How well do first-principles methods describe Rb2KRhF6 (Fm-3m)?

Lattice constant a: measured: 8.876 Å (elpasolite, powder) | calculated: HSE06 8.971 Å
Density: measured: 4.01 g/cm³ (elpasolite, powder) | calculated: HSE06 3.92 g/cm³; r2SCAN 4.02 g/cm³; PBE 3.81 g/cm³
Volume: measured: 17.48 Å³/atom (diffraction) | calculated: SevenNet-l3i5+D3(BJ) (machine-learned potential) 18.1 Å³/atom; MACE-MPA-0 (machine-learned potential) 18.62 Å³/atom; LDA 16.23 Å³/atom; PBE 18.63 Å³/atom; rev-vdW-DF2 17.77 Å³/atom; r2SCAN 17.64 Å³/atom; HSE06 18.05 Å³/atom; PBEsol 17.49 Å³/atom; r2SCAN+D3(BJ) 17.38 Å³/atom